DFT results

At the rev-vdW-DF2 level, MgIn2S4 (Imma) shows a compression modulus of 68 GPa. According to r2SCAN0, kyawthuite (bismuth antimonate) has a computed band gap Eg of 5.63 eV. At the vdW-DF-cx level, szomolnokite (FeSO4·H2O) (C2/c) (remark: in its own antiferromagnetic order) shows a magnetization M of 0.00 μB per atom. According to BLYP, rock-salt lead selenide (Fm-3m) has an ε∞ of 17.9. When it is measured, the electronic permittivity is 22.9 (NaCl type, 300 K). At the PBE+D3 level, Fe2MnSi (Fm-3m) shows a volume of 10.6 Å³ per atom. As measured, it has a volume of 10.92 Å³/atom (diffraction). According to HSE06, zinc-blende ZnSe (F-43m) (r²SCAN-relaxed geometry) has a computed band gap Eg of 2.38 eV. As measured, it has a band gap of 2.67 eV (cubic, 300 K). According to PBE, monoclinic cupric oxide has an E_form of -0.57 eV/atom. As measured, it has a formation enthalpy of -157.3 kJ/mol (tenorite, 298 K). At the B3LYP level, B2 cobalt aluminide (Pm-3m) shows a unit-cell edge length a of 2.870 angstrom. In the lab, it shows a = 2.86 Å. At the r2SCAN level, geikielite (MgTiO3) (R-3) (on the r2SCAN+rVV10 structure) shows an ε∞ of 4.39. According to PBEsol, Co2Al5 (P6_3/mmc) has a m_spin(Co) of 0.00 μ_B. At the revPBE level, B19 TiPd (Pmma) shows a volume of 16.0 Å³ per atom. Measurements on TiPd (Pm-3m) find a volume of 16.08 Å³/atom (diffraction). At the PBE0 level, rock-salt europium selenide (Fm-3m) shows a computed band gap Eg of 1.62 eV. As measured, it has an optical gap of 1.78 eV (absorption edge). At the PBE+D3 level, α-sodium iridate shows a volume of 11.3 Å³ per atom. At the r2SCAN level, Cs2AgF4 (Cmce) shows a volume of 21.3 Å³ per atom. Experimentally, Cs2AgF4 (I4/mmm) has a volume of 21.27 Å³/atom (diffraction). At the HSEsol level, Li3N (P6/mmm) shows an E_form of -0.41 eV/atom. In experiments on it, the formation enthalpy is -164.56 kJ/mol (298 K). According to HSE06, xenotime terbium phosphate has a highest Γ-point phonon frequency including LO-TO splitting of 1200 cm^-1. At the r2SCAN level, delafossite palladium cobaltate shows an elastic stiffness coefficient c33 of 597 GPa, an elastic stiffness coefficient c44 of 60.7 GPa and an elastic stiffness coefficient c66 of 110 GPa. According to HISS, In4(P2S6)3 (P2_1/c) (lattice parameters and atomic positions from r2SCAN+rVV10) has a computed band gap Eg of 3.04 eV. At the revTPSS level, cubic perovskite thallium manganese chloride shows a volume of 24.9 Å³ per atom. According to r2SCAN+rVV10, defect chalcopyrite zinc indium telluride has a unit-cell edge length a of 6.157 angstrom and a c of 12.335 angstrom. In experiments on it, a = 6.122, c = 12.24 Å (defect chalcopyrite, 298 K). According to DD-RSH-CAM, 2-manganese tetraphosphide (r²SCAN-relaxed geometry) has a computed band gap Eg of 1.55 eV. When MnP4 (monoclinic 8-layer (8L), C2/c) is measured, the band gap is 0.28 eV (single crystal, thermal gap, twice the resistivity activation energy, resistivity vs temperature). According to G0W0@r2SCAN, plus r2SCAN's shift by spin-orbit coupling, rock-salt strontium selenide (Fm-3m) (lattice parameters and atomic positions from r2SCAN+rVV10) has a computed band gap Eg of 3.88 eV. As measured, SrSe (Fm-3m) has an optical gap of 3.73 eV (NaCl type, 300 K, absorption edge). According to r2SCAN, corrected for spin-orbit coupling, half-Heusler GdPdBi has an E_form of -0.98 eV/atom. At the MS2 level, chromium(II) orthosilicate (Fddd) shows a m_spin(Cr) of 2.73 μ_B.